Simulation summary

compound; symmetry; system; theory; remark; result; experiment
CuPt; No. 123; -; DFT (PBE); -; V/N 14 Å³ per atom; -
PbScY; No. 139; keeping the YScGe lattice; PET-OMat-S (machine-learned potential); without LO-TO splitting; highest Γ-point phonon frequency 250 cm^-1; -
AlGaSb₂; No. 115; under an applied pressure of 4 GPa; DFT (PBEsol); -; calculated smallest direct gap 0.622 eV; -
SSe₃W₂; No. 187; -; DFT-LDA; -; formation energy -0.7 eV atom⁻¹; -
W3MoSe4Te4; Pmm2; -1% uniaxial strain along [001]; PBE+D3(BJ); doubtful; directional harmonic mean hole mass ⟨1/mh*⟩⁻¹ 1.235 m₀; -
ReS₈V₂W; No. 187; strained +1.5% in shear between [11̄00] and [0001]; PBE+D3(BJ); -; "avg. NN distance rNN 2.368 Å; shortest W–neighbor distance in the first coordination shell 2.405 Å; longest W bond length in the first coordination shell 2.407 Å"; -
SiGe; C2/m; +1.5% biaxial strain in the (100) plane; DFT (PBE); -; "directional harmonic mean hole mass ⟨1/mh*⟩⁻¹ 0.115 m₀; strain energy 5.190 meV atom⁻¹; ⟨σ∥⟩ (tension positive) 2.482 GPa"; -
cinnabar (mercury sulfide); -; (0001) plane strained biaxially by -2%; revPBE+D3(BJ); -; electron effective mass m* 0.64 m₀; unstrained HgS (zinc blende, F-43m): electron mass = 0.05 m_e
CdPSe₃; No. 148; (0001) plane strained biaxially by -2%; rev-vdW-DF2; -; V/N 24 Å³ per atom; -
Ba₂O₉SrTi₃; No. 35; (010) plane strained biaxially by -2.4%; DFT (PBEsol); -; "strain energy 14.35 meV atom⁻¹; ⟨σ∥⟩ (tension positive) -7.974 GPa"; -
2H-aluminum phosphide; -; -; r²SCAN+D3(BJ)-ATM; -; "lowest optical phonon frequency at Γ (imaginary shown as negative) 110.2 cm^-1; mean clamped-ion dielectric constant 7.373"; AlP (F-43m): electronic permittivity = 7.54
baddeleyite-type titanium dioxide; No. 14; -; DFT (PBEsol); -; V/N 10 Å³ per atom; volume = 8.68 Å³/atom (diffraction)
GeO₆Pb₂Ru; No. 87; -; DFT (r2SCAN); -; "near-Fermi-level density of states (DOS, window half-width ≈ 0.2 eV) 0.341 states/eV per atom; spin polarization near EF -98.68 %; maximum site-projected spin moment 1.369 Bohr magnetons"; -
Ca2YNbO6; Cc; -; DFT (r2SCAN); doubtful; directional harmonic mean hole mass ⟨1/mh*⟩⁻¹ 5.604 m₀; -
Cd₈S₇Se; No. 10; -; DFT (r2SCAN); -; mean Cd-site bond distance (CN = 6) 2.745 Å; -
CuSbZr2O6; P4/mmm; -; DFT (PBE); -; V/N 14 Å³ per atom; -